Computed values

Formula  Space group  Case  Functional  Cell volume per atom [Å³ per atom]  experiment
Al1 La1 Pt1 Si2  I4mm  -  BLYP  20.6  -
Ni2AuCd  P4/mmm  -  HSE06  14.3  -
Co5 Mo1  P$\bar{6}$2m  -  PBEsol  10.9  -
HfPd3Au2  Cmmm  -  SevenNet-l3i5 (machine-learned potential)  17.0  -
In1 N1 Ti3  Pmmm  -  mBEEF  14.9  -
Cs1 Na1 S2  Imm2  -  HSE06  38.4  -
L12-ordered Ni$_3$Co  -  -  MEAM (force field)  11.0  -
Cu2 Ge1 Mn1 Se4  I$\bar{4}$2m  -  vdW-DF2  25.2  -
TlGaF6  R-3  -  HSE06  14.3  -
Rh3 Si1 Y2  R$\bar{3}$m  -  HSE06  17.1  -
Ba1 Ga2 In2  I4/mmm  under 2 GPa  r2SCAN+SOC  24.9  -
S2 Si1  Pna2$_1$  (001)-plane biaxial strain: +0.75%  PBEsol  21.8  unstrained S2 Si1 (I-42d): volume 21.34 Å³/atom (diffraction)
Ga2 Hf1 In3 Pd6  Cmmm  -  r2SCAN+SOC  16.6  -
C5 Si4 Ti1  I$\bar{4}$  -  r²SCAN  10.9  -
Cd1 Se1 Te4 Zn4  R3m  (10$\bar{1}$0)-plane biaxial strain: -1.2%  r2SCAN+D4  27.9  -
Cs1 Ge2 K1 Pd1  P$\bar{6}$m2  (10$\bar{1}$0)-plane biaxial strain: +1%  PBEsol  41.6  -